{"formula": "ordered W₀.₅Mo₀.₅Ni₃", "sg": "P6̄m2, #187", "xc": "GGA-PBE", "formation energy per atom [eV/atom]": -0.04}
{"formula": "Mg₂NdSm", "sg": "Fm3̄m, #225", "xc": "GGA-PBEsol", "magnetic moment [μ_B/atom]": 2.56}
{"formula": "ordered Ta₀.₅Nb₀.₅Ru", "sg": "P4/mmm, #123", "case": "-0.8% biaxial strain in the (001) plane", "xc": "GGA-PBEsol", "lattice parameter a [Å]": 3.007, "length of lattice vector c [Å]": 6.837, "ρ_calc [g/cm^3]": 12.79, "mean nearest-neighbor separation [Å]": 2.695, "min. Ru–1NN distance [Å]": 2.660, "longest Ru–neighbour distance in the first coordination sphere [Å]": 3.196}
{"formula": "HfTiO4", "sg": "Pmc21", "case": "-1.5% biaxial strain in the (100) plane", "xc": "r²SCAN", "longest Hf–neighbour distance in the first coordination sphere [Å]": 2.118, "(100) out-of-plane strain [%]": 0.407}
{"formula": "K₂Se₅Sn₂", "sg": "C2/c, #15", "case": "+2% biaxial strain in the (010) plane", "xc": "PET-OMat-S (machine-learned potential)", "strain-induced change in total energy [meV per atom]": 2.847, "mean in-plane stress σ∥ (positive = tensile) [GPa]": 0.704}
{"formula": "cubic BaSi₂", "xc": "PET-OMat-S (machine-learned potential)", "isotropic aggregate VP [km/s]": 4.426, "transverse sound velocity vt of the polycrystalline aggregate [km/s]": 2.353, "Debye characteristic temperature from elastic data [K]": 264.6, "lab value": "BaSi2 (Pnma): longitudinal speed of sound = 4.1 km/s (measured sound velocity), Debye temperature = 260 K"}
{"formula": "ordered MoS₁.₅Se₀.₅", "sg": "P3̄m1, #164", "case": "+3% shear strain between [1-100] and [11-20]", "xc": "GFN1-xTB (tight binding)", "average electron effective mass [m_0]": 0.96}
{"formula": "PtCu5", "sg": "C2/m", "case": "+0.5% uniaxial strain along [001]", "xc": "GGA-PBEsol", "DOS near EF (about ±0.2 eV) [states/eV per atom]": 0.321, "strain-induced change in total energy [meV per atom]": 0.112, "uniaxial stress (+ tensile, − compressive) [GPa]": 0.712}
{"formula": "Li₃Zn", "sg": "Fm3̄m, #225", "xc": "GGA-PBE", "DOS near EF (about ±0.2 eV) [states/eV per atom]": 0.463, "average Fermi velocity [10⁵ m/s]": 7.390}
{"formula": "MoS₆V₂", "case": "2D sheet", "xc": "GGA-PBEsol", "ionization potential (IP) [eV]": 5.91}
{"formula": "NbOS", "sg": "Cmmm", "xc": "AM05", "formation energy per atom [eV/atom]": -1.70}
{"formula": "HfO₆PbSnTi", "sg": "F4̄3m, #216", "case": "at 9 GPa", "xc": "GGA-PBEsol", "atomic volume [Å³/atom]": 12.4}
{"formula": "LuOs2Si2", "sg": "I4/mmm", "case": "on the lattice of LaOs2Si2", "xc": "revTPSS", "theoretical band gap [eV]": 0.00}
{"formula": "CoNi₄Si₁₀", "sg": "R3̄m, #166", "xc": "GFN1-xTB (tight binding)", "atomic volume [Å³/atom]": 14.6}
{"formula": "ordered RbMg₀.₅Zn₀.₅F₃", "sg": "P4/mmm, #123", "case": "+0.75% biaxial strain in the (001) plane", "xc": "PET-OMAD-S (machine-learned potential)", "atomic volume [Å³/atom]": 13.8}
{"formula": "Se₆SiW₆Zn", "sg": "P6̄, #174", "xc": "DFT-LDA", "DOS near EF (about ±0.4 eV) [states/eV per atom]": 0.324}